Computed values

WMoN₂ (space group P-3m1), (0001)-plane biaxial strain: -1.5%
functional: DFT (PBEsol)
mean atomic volume: 9.7 Å3/atom

LaRu4P12 (space group Im-3)
functional: PET-OMAD-S (machine-learned potential)
mean atomic volume: 15.3 Å3/atom

SnTiN2 (space group R-3m), at 5 GPa
functional: PET-OMAD-S (machine-learned potential)
mean atomic volume: 11.7 Å3/atom

Sr4Sb2O (space group I4/mmm), on the lattice of Ca4Sb2O
functional: DFT (PBEsol)
mean NN distance: 2.654 Å
average distance from the Sr site to the atoms in its nearest-neighbour shell: 2.454 Å

Sr₂SbNbO₆ (space group P4/mmm)
functional: DFT (PBE)
C33: 216.7 GPa
C44: 20.31 GPa

Fe₈Co₅Ni₃ (space group P2/m), (001)-plane biaxial strain: +1.6%
functional: MACE-MPA-0 (machine-learned potential)
remark: doubtful: it relaxed to a cell whose proportions differ from the given one's by over 8%
mean atomic volume: 11.9 Å3/atom

defect chalcopyrite CdGa₂Se₄, (001)-plane biaxial strain: -2%
functional: HSE06@PBE
theoretical lowest direct bandgap: 2.252 eV
experiment: unstrained CdGa2Se4 (I-4): smallest direct gap = 2.41 eV (optical absorption)

rock-salt TiN (space group Fm-3m), +0.8% uniaxial strain along [001]
functional: DFT (PBEsol)
mean atomic volume: 9.4 Å3/atom
experiment: unstrained TiN (Fm-3m): volume = 9.49 Å³/atom (diffraction)

Cs2Cu2Cl3I3 (space group Cm)
functional: HSEsol
magnetization M: 0.20 μB/atom

SrCu₃Mn₄O₁₂ (space group Im-3)
functional: PBE+U
magnetization M: 0.75 μB/atom

gamma-Y2Si2O7 (space group P21/c), -0.75% biaxial strain in the (001) plane
functional: HSE06@PBE
theoretical lowest direct bandgap: 6.921 eV

ZrPtS₂Se₂, two-dimensional crystal
functional: DFT (PBE)
remark: doubtful
valence band maximum below the vacuum level: 5.35 eV

ThIr₂Si₂ (space group P4/nmm)
functional: r2SCAN meta-GGA
lattice parameter a: 4.177 Å
lattice parameter c: 9.932 Å
ρ_calc: 12.89 g/cc
mean NN distance: 2.582 Å
shortest Si nearest-neighbour distance: 2.421 Å
first-shell Si bond distance (max.): 2.455 Å

In₂Ga₅As₇ (space group P1)
functional: PET-MAD-S 1.6 (machine-learned potential)
mean atomic volume: 24.4 Å3/atom

Zr₂N₂O (space group I4/mmm), at 1.5 gigapascals
functional: DFT (PBEsol)
theoretical lowest direct bandgap: 1.889 eV

Ti₂Mo₂CN (space group I-4m2), (100) plane strained biaxially by +2.4%, remaining dimensions unchanged
functional: PET-OMAD-S (machine-learned potential)
energy relative to the unstrained structure: 17.93 meV per atom
half-trace of the in-plane stress tensor (compression negative): 9.444 GPa

InAlN₂ (space group Pmc2₁), (001)-plane biaxial strain: +0.8%
functional: DFT-LDA
theoretical lowest direct bandgap: 1.485 eV
experiment: Al0.5In0.5N (alloy, wurtzite, P63mc): optical gap = 2.56 eV (film, sputtered on sapphire, degenerate n-type 10^20-10^21 cm-3, Burstein-Moss shifted)

LaFeAl₂O₆ (space group P4/mmm)
functional: DFT (PBEsol)
remark: doubtful: it includes the strain energy of another functional's geometry
ΔHf: -2.44 eV atom⁻¹

AgAsO₂ (space group C2), uniaxial strain ε = +1% along [001]
functional: PW91
theoretical lowest direct bandgap: 2.340 eV

SnHfO₃ (space group R-3), (0001)-plane biaxial strain: -1.5%
functional: rev-vdW-DF2
conduction-band effective mass: 0.97 m0

Ge2SbGaTe5 (space group P3m1), P3m1 order with 40% unlike pairs
functional: DFT (PBE)
electronic DOS in a window of about ±0.4 eV centered on the Fermi energy: 0.342 states/eV per atom

MgSnAs₂ (space group Ima2), using the MgSnSb₂ cell parameters
functional: DFT (PBEsol)
electronic DOS in a window of about ±0.2 eV centered on the Fermi energy: 0.467 states/eV per atom

SnGe₂SiO₈ (space group Pmmm)
functional: DFT (PBE)
incompressibility: 209 GPa

Mn2STe (space group Pm), -0.75% uniaxial strain along [100]
functional: HSE06 hybrid DFT
maximum local spin moment: 4.271 μ_B